Computed values

Crystal; Symmetry; Case; Method; Remark; Result; experimental value
Pd2BiTe; P-6m2; -; BLYP; -; "density of states N(E) averaged over approximately EF ± 0.2 eV 0.504 states/eV per atom; mean carrier speed at the Fermi energy 5.945 10⁵ m/s"; -
Mg3ZnSTeSe2; Amm2; lattice fixed to that of Cd3ZnSTeSe2; GGA-PBEsol; -; electron band mass 0.16 m_0; -
Sn4GeSiC2; Pm; -; vdW-DF2; -; density of states N(E) averaged over approximately EF ± 0.2 eV 0.198 states/eV per atom; -
brookite (TiO2); -; -; SCAN; -; electron band mass 1.35 m_0; TiO2 (anatase, I41/amd): electron mass 1 m_e (single crystal)
NbW2Ge2Si4; Fmm2; -0.75% uniaxial strain along [010]; r²SCAN; -; calculated E_gap 0.00 eV; -
Hf2WV2Se10; P-3m1; -; LDA; doubtful; formation enthalpy -0.83 eV per atom; -
ScTe4; P4/mcc; -; GGA-PBEsol; -; bulk elastic modulus 30 GPa; -
W3NbAl2N2; P3m1; lattice fixed to that of Ti3NbAl2N2; GGA-PBEsol; -; density of states N(E) averaged over approximately EF ± 0.2 eV 0.777 states/eV per atom; -
stannite Cu2HgSiTe4; I-42m; -; HSE; -; volume 28.2 Å^3/atom; -
Ti2AuNiCu2In2; P-4m2; -; HSE; -; density of states N(E) averaged over approximately EF ± 0.2 eV 0.238 states/eV per atom; -
ordered GaP0.875Sb0.125; I-42m; -1.6% (001) biaxial strain; PET-OMAD-S (machine-learned potential); -; "energy relative to the unstrained structure 4.047 meV per atom; average in-plane stress (σxx + σyy)/2 (tensile > 0) -1.956 GPa"; -
C10H4Cl4N2O2; C2/c; external pressure of 3 GPa; r2SCAN+D3(BJ); -; volume 11.5 Å^3/atom; C10H4Cl4N2O2 (C2/c) at ambient pressure: volume 13.57 Å³/atom (173 K, diffraction)